Calculated properties

Task: estimate the PBE+D3(BJ) result for HfPtS$_{2}$Se$_{2}$ [Pm, no. 6] (+3% shear deformation between [010] and [100]).
Answer: average nearest-neighbor distance ⟨d$_{NN}$⟩ 2.477 Å, shortest S–neighbor distance in the first coordination shell 2.412 Å and longest center-to-vertex distance in the S coordination polyhedron 2.580 Å

Task: estimate the GGA-PBE result for an ultrathin sheet of GeSSe (in the SnSSe lattice).
Answer: calculated minimum direct band gap 0.787 eV

Experiment gives AgGaSe2 (I-42d) a band gap of 1.83 eV.
Q: What does GGA-PBE give for chalcopyrite AgGaSe2 [I-42d]?
A: The calculated E$_{g}$ is 0.2 eV.

Q: What does LDA give for AuCuSn$_{2}$ [P$\bar{3}$1m, no. 162] (remark: doubtful: it includes the strain energy of another functional's geometry)?
A: The heat of formation is -0.1 eV per atom.

Q: What does r²SCAN give for α-molybdenum digermanide (uniaxial ε_[001] = +3%, ε$_{⊥}$ = 0)?
A: The average nearest-neighbor distance ⟨d$_{NN}$⟩ is 2.623 Å, the shortest Ge–neighbor distance in the first coordination shell is 2.559 Å and the longest center-to-vertex distance in the Ge coordination polyhedron is 3.118 Å.

Task: estimate the GGA-PBEsol result for CuSn$_{2}$ [I4/mmm, no. 139] (in the AgSn$_{2}$ lattice).
Answer: average nearest-neighbor distance ⟨d$_{NN}$⟩ 2.877 Å and average nearest-neighbor distance at the 12-coordinate Cu site 2.992 Å

Q: What does GGA-PBE give for Hg4Sn2S5Te [P3m1] (at 0.5 GPa)?
A: The DOS near E$_{F}$ (about ±0.4 eV) is 0.261 states/eV per atom.

Task: estimate the BLYP result for MgZnO2 [Cm] (+1.5% uniaxial strain along [010]) (remark: doubtful).
Answer: hole eff. mass (directional harmonic avg.) 1.081 m0

Task: estimate the GGA-PBEsol result for WSiC$_{2}$ [P3m1, no. 156] (under an applied pressure of 8 GPa).
Answer: cell parameter a 3.060 Å, lattice parameter c 21.88 Å, mass per unit volume 8.831 g/cm3, average nearest-neighbor distance ⟨d$_{NN}$⟩ 1.920 Å, shortest Si–neighbor distance in the first coordination shell 1.864 Å and longest center-to-vertex distance in the Si coordination polyhedron 1.888 Å

Task: estimate the GGA-PBE result for cubic perovskite cesium cadmium fluoride [Pm$\bar{3}$m, no. 221].
Answer: lowest optical phonon frequency at Γ (imaginary shown as negative) 74.61 cm-1, direction-averaged optical dielectric constant 2.592, directionally averaged long-wavelength refractive index 1.610 and birefringence (n$_{e}$ − n$_{o}$) 0.000

Q: What does r²SCAN give for β-cobalt aluminide (in the CoFe lattice)?
A: The DOS near E$_{F}$ (about ±0.2 eV) is 0.387 states/eV per atom, the electron spin polarization in an energy window around E$_{F}$ is 61.51 % and the largest on-site spin moment is 0.193 μB.

Q: What does optB88-vdW give for a sheet of W2Mo2S5Se3 (+3.6% uniaxial strain in its plane, at right angles to a shortest lattice vector, other dimensions held) (remark: doubtful)?
A: The electron affinity is 4.0 eV.

Task: estimate the rev-vdW-DF2 result for NiTiCl$_{6}$ [R3, no. 146].
Answer: average volume per atom 22 Å³/atom

Q: What does rev-vdW-DF2 give for indium(I) oxide (In$_{2}$O) [Pn$\bar{3}$m, no. 224]?
A: The DOS near E$_{F}$ (about ±0.2 eV) is 0.551 states/eV per atom, the C$_{11}$ is 58.34 GPa, the C$_{12}$ is 38.87 GPa and the C$_{44}$ is -13.49 GPa.

Task: estimate the r²SCAN result for Mn$_{2}$FeCo [Pmm2, no. 25] (-2% axial strain in the [001] direction) (remark: doubtful).
Answer: DOS near E$_{F}$ (about ±0.2 eV) 1.088 states/eV per atom and avg. Fermi velocity v$_{F}$ 2.830 10⁵ m/s

Q: What does PET-OMat-S (machine-learned potential) give for TaW$_{3}$Mo$_{2}$ [Amm2, no. 38] (+6.75% shear deformation between [100] and [001])?
A: The total energy per atom referenced to zero strain is 24.45 meV atom⁻¹ and the σ$_{shear}$ is 7.468 GPa.

Task: estimate the GGA-PBE result for ordered Ge$_{0.625}$Si$_{0.375}$ [Cm, no. 8] (uniaxial ε_[010] = -3%, ε$_{⊥}$ = 0).
Answer: average nearest-neighbor distance ⟨d$_{NN}$⟩ 2.397 Å, shortest Si–neighbor distance in the first coordination shell 2.362 Å and longest center-to-vertex distance in the Si coordination polyhedron 2.446 Å

Q: What does PW91 give for nickel monosilicide (NiSi) [Pmmn, no. 59] (under an applied pressure of 8 GPa)?
A: The DOS near E$_{F}$ (about ±0.2 eV) is 0.273 states/eV per atom and the avg. Fermi velocity v$_{F}$ is 5.811 10⁵ m/s.

Experiment gives GaAlO3 (alloy, R-3c) a band gap of 6.45 eV (film, XPS energy-loss onset).
Task: estimate the GGA-PBEsol result for GaAlO3 [Pmn21] (-0.5% biaxial strain in the (001) plane).
Answer: calculated E$_{g}$ 2.5 eV

Task: estimate the LDA result for Fe5Co3Pd2 [P4/mmm].
Answer: heat of formation 0.1 eV per atom

Q: What does AM05 give for ScAgSTe [Pmm2]?
A: The average volume per atom is 23 Å³/atom.

Task: estimate the r²SCAN result for FeCo$_{2}$Mn [P4mm, no. 99].
Answer: calculated E$_{g}$ 0.0 eV

Q: What does PBE+D3(BJ) give for WMoO4 [Cm] (remark: doubtful)?
A: The electron band mass is 0.64 m0.

Task: estimate the LDA result for BaSrZr$_{2}$O$_{6}$ [Pmm2, no. 25] (+1.2% axial strain in the [001] direction) (remark: doubtful).
Answer: hole eff. mass (directional harmonic avg.) 1.643 m0

Task: estimate the GGA-PBE result for W$_{10}$RuNi$_{4}$ [P4$_{2}$/mnm, no. 136].
Answer: average volume per atom 15 Å³/atom

Q: What does r²SCAN give for Ti$_{4}$MoN$_{5}$ [R$\bar{3}$m, no. 166] (-1.5% axial strain in the [0001] direction)?
A: The calculated E$_{g}$ is 0.0 eV.

When SnS2 (P-3m1) is measured, the band gap is 2.3 eV (hexagonal).
Task: estimate the GW (G₀W₀@LDA) result for 2H-SnS2 [P-3m1].
Answer: calculated E$_{g}$ 2.0 eV

Task: estimate the SevenNet-0 (machine-learned potential) result for HfZrNb$_{2}$N$_{4}$ [P2/m, no. 10].
Answer: average volume per atom 11 Å³/atom

Task: estimate the PBE+U result for Li$_{5}$CrNi$_{4}$O$_{10}$ [R$\bar{3}$m, no. 166].
Answer: total magnetic moment per atom 0.3 μB/atom

Task: estimate the LDA result for ZrMoCN [P3m1].
Answer: DOS near E$_{F}$ (about ±0.2 eV) 0.733 states/eV per atom and avg. Fermi velocity v$_{F}$ 3.076 10⁵ m/s

Experiment gives Sn3N4 (γ, spinel, Fd-3m) a shear modulus of 64 GPa (nanoindentation).
Task: estimate the PET-OMat-S (machine-learned potential) result for beta-tin(IV) nitride.
Answer: G$_{VRH}$ 27.80 GPa, Hill Young's modulus E$_{H}$ 76.88 GPa, C$_{11}$ 147.5 GPa, C$_{12}$ 100.4 GPa, C$_{13}$ 64.20 GPa and C$_{33}$ 240.4 GPa

Task: estimate the GGA-PBE result for ordered Ga$_{0.5}$Al$_{0.5}$N [Cm, no. 8] (biaxial ε$_{∥}$ = -2%, (001) plane).
Answer: calculated E$_{g}$ 2.9 eV